Simulation summary

Compound, Space group, Case, Method, Remark, Result, measured
δ-SrSiO3, -, -, HSE06, -, computed max. energy gap near E_F 6.191 eV; computed energy gap between occupied and unoccupied states 6.191 eV, -
ReTa2S5Se, #8, "neutral missing Ta atom (v_Ta), supercell of 36 atoms", OFR2, -, DOS near E_F (about ±0.4 eV) 0.461 states/eV per atom, -
L12 Pt3Ti, #221, "Sn dopant on a Ti site (Sn_Ti), 12.5% Sn-doped", r²SCAN, -, lattice parameter a 3.934 Å; mean dopant–neighbour distance over the 12 closest atoms 2.841 Å; relative change in volume per atom 1.038 %, -
PtRh2Ru (1 1 0), #99, 5.7 Å slab, LDA, -, work function 5.23 eV, -
SrBaNH, #8, -, PBEsol, -, volume 20.4 Å³/atom, -
Cs2GeI4 (1 0 0), #139, 5.8 Å slab, HSEsol, doubtful: it includes the strain energy of another functional's geometry, E_surf 0.09 J/m^2, -
MgBaS2O8, #148, "Se dopant on a S site (Se_S), sublattice concentration 1/8", r²SCAN+D3(BJ), -, substitution energy 3.70 eV, -
BiRuO4 (0 0 1), #14, 7.3 Å slab, r²SCAN, -, computed band-gap energy 0.00 eV, -
GaCuSeTe, #24, -, HSE06, -, Voigt–Reuss–Hill shear modulus 28.74 GPa; VRH Young's modulus 73.88 GPa; Voigt-Reuss-Hill Poisson ratio ν_VRH 0.285; longitudinal wave velocity of the polycrystalline aggregate 4.105 km/s; aggregate shear-wave velocity V_S 2.250 km/s; θ_D^el 255.9 K, -
Pb3MgS2Se2 (11-20), #160, 6.2 Å slab, HSE06, -, computed band-gap energy 1.17 eV, -
Al3Cu3Pt4, #1, "neutral missing Cu atom (v_Cu) (next to 2 Al, 4 Cu and 5 Pt), supercell of 30 atoms", HSE06, -, DOS near E_F (about ±0.4 eV) 0.314 states/eV per atom, -
La2Ru2Ga2C, -, "(100) film, about 13 Å thick (on the ordered crystal's own axes), with In for the outermost Ga", PBEsol, -, work function 3.81 eV, -
SnCuPd2, #123, "neutral Cu-on-Sn antisite defect (Cu_Sn), supercell of 32 atoms", optB88-vdW, "doubtful: the average over energy may be far from the value at the Fermi level itself, and can even change the other way", DOS near E_F (about ±0.4 eV) 0.341 states/eV per atom, -
AgCa2, -, "(10-10) film, approximately 7 Å thick, with Mg on the outermost Ca sites", HSEsol, -, DOS near E_F (about ±0.2 eV) 0.602 states/eV per atom, -
AlPtTh, #157, "neutral missing Pt atom (v_Pt) (9-fold site), supercell of 54 atoms", PBEsol, -, DOS near E_F (about ±0.4 eV) 0.551 states/eV per atom, -
InAu2Tm2 (1 0 0), #127, 3.9 Å slab, PBEsol, -, ⟨d_NN⟩ 2.898 Å; geometric slab thickness excluding atomic radii 2.264 Å; minimum atomic pair distance r_min 2.891 Å, -
ordered Mg0.5Zn0.5Ag, #123, -, r²SCAN, -, volume 16.6 Å³/atom, Mg0.5Zn0.5Ag (Fm-3m): volume = 16.78 Å³/atom (diffraction)
Ge7C5, #8, "Mn dopant on a Ge site (Mn_Ge) (site 5 of 7), sublattice concentration 1/21", r²SCAN, -, DOS near E_F (about ±0.4 eV) 0.157 states/eV per atom; spin polarization P close to the Fermi level 12.15 %; total spin moment per cell 4.045 μB; maximum site-projected spin moment 3.293 μB, -
TiWNb2O8 (0 1 0), #65, 3.4 Å slab, PBEsol, -, DOS near E_F (about ±0.2 eV) 0.722 states/eV per atom, -
TaZrSi (1 0 0), #129, 9.5 Å slab, LDA, -, work function 4.23 eV, -
ordered Hf0.25Zr0.5Ti0.25O2, #12, -, r²SCAN, -, lattice parameter a 9.558 Å; b lattice parameter 6.355 Å; unit-cell parameter c 4.803 Å, -
Pd5MnMg4, #123, -, SevenNet-l3i5 (machine-learned potential), not the ground state, volume 16.0 Å³/atom, -
WMnGa2O8, #65, "neutral O self-interstitial (O_i), supercell of 24 atoms", N12, -, total spin moment per cell 6 μB; maximum site-projected spin moment 2.578 μB, -
Ta4HfC3N, #8, -, r²SCAN, -, volumetric mass density 14.28 g cm⁻³; ⟨d_NN⟩ 2.152 Å; lattice parameter a 9.969 Å; b lattice parameter 4.453 Å; unit-cell parameter c 7.046 Å; β (conventional cell) 134.9 deg, -